DFT results

[HSE] Bi1 O3 Y1 (R-3, no. 148): computed band gap = 3.86 eV [observed: Bi1 O3 Y1 (defective fluorite-type cubic, Fm-3m): smallest direct gap = 3.6 eV (film, spectroscopic ellipsometry and optical transmission)]